DFT results

Calculations on pyrite-type SnO2 [Pa-3] with r²SCAN yield a bulk modulus of 229 GPa. In the lab, SnO2 (Pa-3) shows a bulk modulus of 252 GPa (powder, multi-anvil X-ray diffraction).
Calculations on PtAu3Ga2 [Cmc2_1] with linear response in r²SCAN yield an electron-phonon mass enhancement parameter λ at the r2SCAN level of 0.61.
Calculations on the (210) surface of LiCaP [Pnma] with r²SCAN+U yield a surface energy γ of 0.8 J/m^2.
With HSE, we obtain for perovskite CdSnO3 a theoretical band gap of 2.6 eV. Measurements on it find an optical gap of 3.0 eV (at an unstated temperature).